Simulation summary

ZnSiTe3, sheet / DFT (PBEsol) (remark: without LO-TO splitting) / top zone-centre optical mode: 346 cm⁻¹
BaPd2Sb2 (P4/mmm, tetragonal) / r2SCAN meta-GGA (remark: without LO-TO splitting) / top zone-centre optical mode: 184 cm⁻¹
SrAl2ZrO6 (P4/mmm, tetragonal) / rigid-ion Morse (force field) (remark: without LO-TO splitting) / top zone-centre optical mode: 885 cm⁻¹
trirutile lithium hexafluorotitanate / PET-MAD-S 1.6 (machine-learned potential) (remark: without LO-TO splitting) / top zone-centre optical mode: 695 cm⁻¹
gallium(II) sulfide (GaS) (R-3m, rhombohedral), +2.4% biaxial strain in the (0001) plane / SevenNet-0+D3(BJ) (machine-learned potential) (remark: without LO-TO splitting) / top zone-centre optical mode: 321 cm⁻¹; vs expt.: GaS (3R rhombohedral R-3m): highest zone-centre phonon 362 cm⁻¹ (film, Raman)
ordered In0.25Al0.5Ga0.25P0.75Sb0.25 (P1, triclinic) / SevenNet-l3i5 (machine-learned potential) (remark: without LO-TO splitting) / top zone-centre optical mode: 401 cm⁻¹
ordered Hg0.25Cd0.75S0.5Se0.5 (Pmm2, orthorhombic) / PBEsol+D3(BJ) (remark: without LO-TO splitting) / top zone-centre optical mode: 291 cm⁻¹
ordered Ge0.125Si0.875 (P-43m, cubic), -1.5% biaxial strain in the (001) plane / DFT-LDA (remark: without LO-TO splitting) / top zone-centre optical mode: 514 cm⁻¹
wurtzite gallium(III) nitride (P6_3mc, hexagonal), +3% shear strain between [1-100] and [0001] / PET-OMat-S (machine-learned potential) (remark: without LO-TO splitting) / top zone-centre optical mode: 657 cm⁻¹; vs expt.: unstrained GaN (P63mc): highest zone-centre phonon 692 cm⁻¹ (300 K, inelastic x-ray scattering)
CaCNSb (R3m), at 1.5 GPa / MACE-MPA-0 (machine-learned potential) (remark: without LO-TO splitting) / top zone-centre optical mode: 1776 cm⁻¹
SbIn (C2/m, monoclinic) / revPBE (remark: without LO-TO splitting) / top zone-centre optical mode: 80 cm⁻¹; vs expt.: SbIn (zinc blende, F-43m): highest zone-centre phonon 180 cm⁻¹ (Raman spectroscopy)
InBSeF4 (F-43m) / r2SCAN meta-GGA (remark: without LO-TO splitting) / top zone-centre optical mode: 1035 cm⁻¹
ordered Ta0.5Nb0.5N (P-6m2, hexagonal) / DFT (PBEsol) (remark: without LO-TO splitting) / top zone-centre optical mode: 618 cm⁻¹
ordered Ge0.25Si0.75 (P3m1, trigonal), -1% biaxial strain in the (10-10) plane / Tersoff (force field) (remark: without LO-TO splitting) / top zone-centre optical mode: 529 cm⁻¹; vs expt.: Ge0.25Si0.75 (diamond-type random alloy, Fd-3m): highest zone-centre phonon 502 cm⁻¹ (film, 300 K, Raman scattering)
TiSTe, nanosheet / r2SCAN meta-GGA (remark: without LO-TO splitting) / top zone-centre optical mode: 353 cm⁻¹
Si2GeSn (R3m) / r2SCAN meta-GGA (remark: without LO-TO splitting) / top zone-centre optical mode: 390 cm⁻¹
zinc dichloride (ZnCl2) (I-42d, tetragonal) / PBE+D3(BJ) (remark: without LO-TO splitting) / top zone-centre optical mode: 295 cm⁻¹
Zr2TiTaSi8 (P2, monoclinic) / MACE-MPA-0 (machine-learned potential) (remark: without LO-TO splitting) / top zone-centre optical mode: 344 cm⁻¹
WSTe (P3m1) / rVV10 (remark: without LO-TO splitting) / top zone-centre optical mode: 337 cm⁻¹
Sn3S4Se2 (P-3m1, trigonal) / PBE+D3(BJ) (remark: without LO-TO splitting) / top zone-centre optical mode: 338 cm⁻¹
LuAP (LuAlO3) (R3c, rhombohedral), on the lattice of InAlO3 / DFT (PBE) (remark: without LO-TO splitting) / top zone-centre optical mode: 692 cm⁻¹
GeSi2 (Imm2, orthorhombic) / r2SCAN meta-GGA (remark: without LO-TO splitting) / top zone-centre optical mode: 487 cm⁻¹
lithium indium telluride (LiInTe2) (P3m1, trigonal), +2.25% biaxial strain in the (0001) plane, other dimensions held / PET-MAD-S 1.6 (machine-learned potential) (remark: without LO-TO splitting) / top zone-centre optical mode: 346 cm⁻¹
rubidium nickel chloride (RbNiCl3) (P6_3/mmc, hexagonal) / DFT (PBEsol) (remark: without LO-TO splitting) / top zone-centre optical mode: 293 cm⁻¹